Calculated properties

Within r2SCAN, Al5 Cu6 Nb1 (Cmmm, orthorhombic) is found to have a mass per unit volume of 6.296 g/cc, a mean distance to the closest neighbouring atom of 2.532 Å and a ⟨d⟩ from the Nb site to its 14 NNs of 2.806 Å.
Al5 Ga3 N7 P1 (P3m1, trigonal) was studied in PBEsol, where its cell volume per atom equals 11.8 Å^3/atom.
Within r2SCAN0, stannite Cu2HgSiTe4 (I-42m, tetragonal) (at p = 4 GPa) (remark: doubtful: the k-points may have missed a band edge, or a crossing of bands) is found to have a computed energy gap of 1.80 eV.
C10H6Te2 (P-1, triclinic) was studied in HSE06+D3, where its cell volume per atom equals 13.2 Å^3/atom. Experiment gives it a volume of 13.11 Å³/atom (298 K, diffraction).
Within MACE-MPA-0 (machine-learned potential), Au1 Cr1 Zr2 (P4/mmm, tetragonal) (remark: without LO-TO splitting) is found to have a highest phonon wavenumber at q = 0 (without LO–TO splitting) of 192 cm⁻¹.
Within HSE06, K2ZrTiO6 (Cm) (+1.6% uniaxial strain along [100]) is found to have a cell volume per atom of 13.5 Å^3/atom.
Within PBEsol, Y5 Zn6 Zr1 (Immm, orthorhombic) is found to have a cell volume per atom of 21.0 Å^3/atom.
Within PET-OMat-S (machine-learned potential), Ti2NbSb (Ama2) is found to have a lowest Γ-point phonon frequency excluding acoustic modes (imaginary reported as negative) of 94.27 cm⁻¹.
F7 Ga1 Rb1 Sc1 (Amm2, orthorhombic) (uniaxial [001] strain of +2.4%) was studied in MACE-MPA-0 (machine-learned potential), where its strain-induced change in total energy equals 1.861 meV atom⁻¹ and its tension-positive uniaxial stress equals 1.697 GPa.
Within PBEsol, Bi2 Cl1 In1 S4 (C2/m, monoclinic) is found to have a VRH shear modulus G of 29.11 GPa, an aggregate Young's modulus Y (VRH) of 74.05 GPa, a Poisson's ratio (Hill) of 0.272, a polycrystalline P-wave velocity of 3.813 km s⁻¹ and a transverse sound velocity v_t of the polycrystalline aggregate of 2.134 km s⁻¹.
Rb2 Te5 (C2/m, monoclinic) was studied in PET-MAD-S 1.6 (machine-learned potential), where its cell volume per atom equals 40.0 Å^3/atom.
Al1 Cu8 (C2/m, monoclinic) was studied in PET-OMat-S (machine-learned potential) (remark: without LO-TO splitting), where its highest phonon wavenumber at q = 0 (without LO–TO splitting) equals 284 cm⁻¹.